DFT results

Formula	Space group	System	Method	Remark	Result	measured
scheelite-type CaMoO4	I41/a	Lu substituting for Ca, 1 in 8	DD-RSH-CAM	doubtful: the run may have ended in a false, metastable or unconverged electronic or spin state	calculated widest band gap in the vicinity of the Fermi level 4.373 eV; calculated occupied-unoccupied gap 0.000 eV; largest atomic spin magnetic moment 0.283 Bohr magnetons	undoped CaMoO4 (tetragonal scheelite, I41/a): band gap = 4.5 eV (single crystal, optical absorption)
RuN2	Pnnm	-	r2SCAN+SOC	-	D(E) averaged from about 0.2 eV below to about 0.2 eV above E_F 0.343 states/eV per atom	-
VMg2I6	P-31m, trigonal	-	r2SCAN	-	magnetic moment 0.33 Bohr magnetons per atom	-
MoTa5(1 0 0)	C2/m, monoclinic	14.7 Å film	HSE12	-	D(E) averaged from about 0.2 eV below to about 0.2 eV above E_F 0.580 states/eV per atom	-